Computed values

| Crystal | Space group | Case | Functional | Remark | Work function φ [eV] | observed |
|---|---|---|---|---|---|---|
| GeSiC₂ | R3m | (11-20) surface, 7.9 Å thin film | DFT-PBE | - | 4.65 | - |
| GeSiCSn | P3m1 | (11-20) surface, 5.6 Å film | DFT-PBE | - | 4.89 | - |
| IrO2 | - | (100) film, about 11 Å thick, with Se for the outermost O | DFT-PBEsol | - | 4.99 | - |
| Ba2P | R-3m | (10-11) surface, 15.6 Å film | DFT-PBEsol | - | 2.01 | - |
| InGa2Sb3 | I-4m2 | (100) surface, 6.6 Å film | PBEsol+D3 | doubtful | 4.43 | - |
| rock-salt ZnO | Fm-3m | (110) surface, 7.7 Å film | DFT-PBE | - | 5.01 | ZnO (P63mc): work function 4.45 eV (bulk, approximate) |
| TiGeSi | C2/c | (001) surface, 8.7 Å thin film | DFT-PBE | - | 3.81 | - |
| δ′-niobium mononitride | - | (10-10) surface, 10.3 Å thin film | DFT-PBEsol | - | 3.76 | NbN (phase not stated): work function 3.92 eV |
| WC-type zirconium monosulfide | - | (11-20) surface, 5.2 Å thin film | PW91 | - | 3.33 | - |
| vanadium monoselenide | - | (11-20)-cut slab, roughly 7 Å in thickness, outermost Se sites occupied by S | DFT-PBEsol | - | 4.47 | - |
| Mg₅Cd | C2/m | (010) surface, 9.5 Å thin film | DFT-PBE | - | 3.50 | - |
| graphite (carbon) | P6₃/mmc | atomically thin sheet, 2-layer stack | optB88-vdW | doubtful | 4.58 | C (P63/mmc): work function 4.8 eV (film, 7 layers, Kelvin probe force microscopy in ultra-high vacuum) |
| WMoSi₄ | - | (100)-cut slab, ~8 Å slab cut parallel to the {001} planes of the tetragonal parent structure | DFT-PBE | - | 4.48 | - |
| CaF2-type cobalt disilicide | - | (111) surface, 18.4 Å thin film | DFT-PBE | doubtful: the run may have ended in a false, metastable or unconverged electronic or spin state | 5.15 | CoSi2 (Fm-3m): work function 4.4 eV |
| Cr₂In | I4/mmm | (110) surface, 10.6 Å thin film | DFT-PBEsol | - | 4.68 | - |
| Ba₃Ge₂ | P4₃2₁2 | (100) surface, 9.4 Å thin film | DFT-PBEsol | - | 2.30 | - |